[PET-OMat-S+D3(BJ) (machine-learned potential)] In2Al2N3P in Cm, +1.5% uniaxial strain along [001], other dimensions held (remark: without LO-TO splitting): highest zone-center phonon frequency = 668 cm⁻¹
[DFT-LDA] Ti3AlC in Pm-3m: volume = 13.8 Å³ per atom
[PET-OMat-S (machine-learned potential)] Ba3SrGe2Te8 in Pm, monoclinic: volume = 38.8 Å³ per atom
[DFT (PBEsol)] MgCd2S2Te in P3m1, trigonal, +1.5% biaxial strain parallel to (0001) (remark: without LO-TO splitting): highest zone-center phonon frequency = 292 cm⁻¹
[HSE06 hybrid DFT] AgZn2GaO4 in I-42m, tetragonal: calculated band gap = 1.62 eV
[SOGGA] RuCu3Al4 in P4/mmm, tetragonal: formation energy = -0.35 eV per atom
[r2SCAN meta-GGA] ordered In0.5Al0.5Sb in R3m, rhombohedral, +0.75% biaxial strain parallel to (0001): strain normal to the (0001) plane = -0.402 %
[r2SCAN meta-GGA] Ag3SbS2Te2 in C2, monoclinic (remark: without LO-TO splitting): highest zone-center phonon frequency = 317 cm⁻¹
[DFT (PBEsol)] TaPt in Cmcm, orthorhombic, -3% biaxial strain parallel to (010): lowest optical phonon at the zone centre (negative if imaginary) = 84.45 cm⁻¹
[WC] CsRbH2Br4 in I422, tetragonal: lowest optical phonon at the zone centre (negative if imaginary) = 28.28 cm⁻¹
[evGW0@r2SCAN] In3ScO6 in R-3, on the lattice of Y3ScO6: calculated smallest direct gap = 2.879 eV
[r2SCAN+D3(BJ)] HfSn2Te6 in P-3m1, trigonal, -1% biaxial strain parallel to (0001): strain normal to the (0001) plane = 0.743 %
[RPA@r2SCAN] BSiGeP in Cc: formation energy = -0.13 eV per atom
[PET-OMat-S (machine-learned potential)] wurtzite ZnS in P63mc, +1.5% shear strain between [0001] and [11-20]: energy relative to the unstrained cell = 0.425 meV/atom, shear stress = 0.450 GPa
[PET-MAD-S 1.6 (machine-learned potential)] Ba4GeAs in P4/mmm: highest zone-centre vibration of the computed cell = 125.5 cm⁻¹
[MACE-MPA-0 (machine-learned potential)] YLuTi2N2O4 in C2, monoclinic: formation energy = -2.78 eV per atom
[r2SCAN+D3(BJ)] gallium(III) selenide in Cmc21, orthorhombic: highest zone-centre vibration of the computed cell = 287.7 cm⁻¹
[SCAN0] MgSe2 in Pnnm, orthorhombic: calculated band gap = 3.02 eV
[DFT (PBEsol)] CuCd2AlSe4 in I-42m, tetragonal: hole mass (harmonic mean over directions) = 0.405 m_e, shear modulus (Hill average) = 20.58 GPa, Young's modulus (Hill average) = 55.49 GPa, elastic constant C11 = 76.91 GPa, elastic constant C12 = 51.24 GPa
[r2SCAN meta-GGA] K2MgGeO4 in I-4, tetragonal: mean electron effective mass = 0.42 electron masses
[WC] aluminum nitride in Fm-3m, cubic, -3.6% biaxial strain parallel to (001): energy relative to the unstrained cell = 39.39 meV/atom, mean in-plane stress, positive in tension = -22.84 GPa
[r2SCAN meta-GGA] BeAg2GeTe3Se in P1, triclinic, +3% biaxial strain parallel to (001) (remark: without LO-TO splitting): highest zone-center phonon frequency = 452 cm⁻¹
[MACE-MPA-0 (machine-learned potential)] tetragonal zircon BiVO4 in I41/amd, +1.6% biaxial strain in the (001) plane: volume = 15.1 Å³ per atom [measured: unstrained BiVO4 (I41/amd): volume 14.63 Å³/atom (diffraction)]
[HSE06 hybrid DFT] MgYNO in Pmc21: calculated band gap = 2.61 eV
[r2SCAN meta-GGA] SrYSi in P4/nmm: density of states within about 0.2 eV of the Fermi level = 1.032 states/eV per atom, Drude plasma energy (mean over directions) = 2.438 eV, Drude plasma energy (in the basal plane) = 2.503 eV, Drude plasma energy (along c) = 2.303 eV, resistivity times mean free path, ρλ (mean over directions) = 21.44 10⁻¹⁶ Ω m², resistivity times mean free path, ρλ (in the basal plane) = 21.21 10⁻¹⁶ Ω m²
[DFT (PBEsol)] Zr4LiCu in Cmmm: elastic Debye temperature = 333.0 K
[MACE-MPA-0 (machine-learned potential)] Cu3CdZn2S6 in P3m1, trigonal: shear modulus (Hill average) = 21.46 GPa, Young's modulus (Hill average) = 58.12 GPa, elastic constant C11 = 99.82 GPa, elastic constant C12 = 55.01 GPa, elastic constant C13 = 43.31 GPa, elastic constant C33 = 114.5 GPa
[DFT (PBEsol)] NaMgAsO4 in I-4, tetragonal: long-wavelength refractive index (mean over directions) = 1.575, birefringence (extraordinary less ordinary index) = 0.014
[TM] ScSi2NbO8 in I-4m2, tetragonal: formation energy = -3.01 eV per atom
[r2SCAN meta-GGA] Sc4In3N7 in R3m, rhombohedral, uniaxial strain ε = -1.5% along [0001]: volume = 11.8 Å³ per atom
[LAK] SnCd3SSe3 in R3m, rhombohedral, under 1 GPa pressure: density of states within about 0.2 eV of the Fermi level = 0.083 states/eV per atom
[AM05] GaIn3BAs5 in Cm, monoclinic (remark: doubtful: it includes the strain energy of another functional's geometry): energy of mixing from GaB4As5 and GaIn4As5 in the Cm structure = 96.81 meV/atom